Formula; Space group; System; Method; Calculated E_gap [eV]; measured
ordered Sn0.5Si0.5C; P3m1; -; GGA-PBE; 1.05; -
In3PSb2; P3m1; -; HSEsol; 0.00; -
SnSSe; P-6m2; -; HSE06; 0.00; SnSSe (alloy, P-3m1): band gap = 1.59 eV (nanostructure, diffuse reflectance)
TiO2 (titanium dioxide); P42/nmc; constrained to the HfO2 lattice; WC; 1.73; unstrained TiO2 (phase not stated): band gap = 3.2 eV (bulk)
orthorhombic perovskite rubidium niobate; -; -; PBE0@PBE; 4.72; -
ZnCl2; R-3m; at 1.5 GPa; PBE+D3; 4.23; -
LaRbAsCl; R3m; biaxial ε_∥ = -1%, (0001) plane; HSE06@PBE; 2.54; -
HgAgAsTe3; Cc; -; rVV10; 0.72; -
Hf3SiO8; P2/m; pressurized to 3 GPa; HSE06; 4.64; -
ordered Ga0.5Al1.5BAs3; Cm; -; revPBE; 0.43; -
ordered Ga0.75Al0.25N; P3m1; biaxial ε_∥ = +1%, (0001) plane; GLLB-SC; 3.93; Ga0.75Al0.25N (alloy, P63mc): band gap = 3.95 eV (film, 106 nm, 300 K, spectroscopic ellipsometry)
ordered AlAs0.25P0.25Sb0.5; Fmm2; -; HSE06@PBE; 1.45; -